Simulation summary

Calculations on Al1 B15 Se16 (Cm) with r2SCAN+D4 yield a bulk modulus of 46 GPa.
With DFT (r2SCAN), we obtain for HgNiO2 (R-3m) a bulk modulus of 131 GPa.
With r2SCAN+rVV10, we obtain for ordered CdTe0.5S0.5 (Pna21) an energy of formation of -0.64 eV/atom.
Calculations on the (11-3) surface of La5In2 (C2/c) with DFT (r2SCAN) yield a surface energy of 0.82 J/m2.
Calculations on the (010) facet of silver zinc gallium selenide (AgZnGaSe3) (Cm) with HSE06, as a correction to r2SCAN+rVV10 yield an ionisation energy by HSE06 of 5.62 eV and an electron affinity by HSE06 at the most stable face of 4.42 eV.
With r2SCAN+rVV10, we obtain for AgMg2InS4 (Cmmm) a bulk modulus of 83 GPa.
With DFT (r2SCAN), we obtain for Ag8 F28 Ga4 Mg3 W1 (Pm) a largest atomic moment of 1.39 μB, a magnetisation of 0.00 T and a lead of parallel spins over the best other order of -22 meV per magnetic atom.
Calculations on the (0001) facet of strontium bismuth telluride (SrBi2Te4) (R-3m) with HSE06, as a correction to r2SCAN+rVV10 yield an ionisation energy by HSE06 of 5.48 eV and an electron affinity by HSE06 of 4.36 eV.
Calculations on Hf2Fe7 intermetallic (C2/m) with DFT (r2SCAN) yield a density of 10.10 g/cm³, an energy above competing phases of 32 meV/atom, a cohesive energy of 5.21 eV/atom and a states at Fermi level of 0.54 per eV per atom.
With DFT (r2SCAN), we obtain for C7 Ru1 Si4 V20 (110) (Cmm2) a surface energy of 2.61 J/m2.
With DFT (r2SCAN), we obtain for Sc5ZrCu4 (P4/mmm) a bulk modulus of 87 GPa.
With r2SCAN+U, with Gd³⁺ and U = 5 eV, we obtain for Gd2Hg intermetallic (I4/mmm) (U: 5, valence: 3) a position of the highest filled 4f level by r2SCAN+U of -8.4 eV and a position of the lowest empty 4f level by r2SCAN+U of 3.5 eV.
Calculations on RbIn3O5 (Pnma) with DFT (r2SCAN) yield a binding energy of a hydrogen-like donor of 32.9 meV, an orbital radius of a hydrogen-like donor of 17.3 Å and a static permittivity that screens a point charge of 12.7.
Calculations on the (10-1) surface of La4Cu3Si (Pm) with DFT (r2SCAN) yield a surface energy of 0.89 J/m2.
Calculations on rhombohedral LaFeO3 with hybrid DFT (HSE06) yield a largest atomic moment of 3.97 μB, a magnetisation of 0.00 T and a lead of parallel spins over the best other order of -227 meV per magnetic atom. When LaFeO3 (Pnma) is measured, the ordered moment is 3.77 μB (powder, for Fe, time-of-flight neutron diffraction) and the saturation magnetisation is 0.008294 T (weak ferromagnetism of canted antiferromagnet).
Calculations on gadolinium gallium germanide (GdGaGe) (I41md) with DFT (r2SCAN) yield an energy of formation of -0.70 eV/atom.
With r2SCAN+rVV10, we obtain for Cs3 H1 Te2 (021) (P21/c) a surface energy of 0.23 J/m2.
With r2SCAN+rVV10, we obtain for Ag1 Cu1 Hg1 Sn1 Te4 (I-4) an energy of the cheapest swap of two unlike atoms of 0.10 eV.
With r2SCAN (on a learned potential's structures, which DFT didn't relax again where its forces were small, with any size correction from that potential's own relaxations), we obtain for As1 Mg2 N3 (Imm2) (ion: Cu, by: interstitial, directions: 1) (remark: here with no correction for the supercell's size) a migration barrier for interstitial Cu along the easiest path of 1.231 eV.
Calculations on the (101) facet of copper indium selenide (CuIn3Se5) (P1) with DFT (r2SCAN) yield a surface energy of 0.38 J/m2.
With DFT (r2SCAN), we obtain for samarium yttrium oxide (Sm11Y5O24) (P1) a depth of the self-trapped hole's level of 1.71 eV and a hole self-trapping energy of 0.574 eV.
With DFT (r2SCAN), we obtain for the (101) surface of Sc5Si6 (Cmmm) a surface energy of 1.22 J/m2.
With r2SCAN+U, we obtain for a neutral oxygen monovacancy (V_O) in Li3 Ni4 O8 Sb1 (C2/m) (O-rich) a defect formation energy of 3.91 eV.
With r2SCAN+rVV10, we obtain for the (10-11) surface of CdIn4Bi4S (R3m) a surface energy of 0.47 J/m2.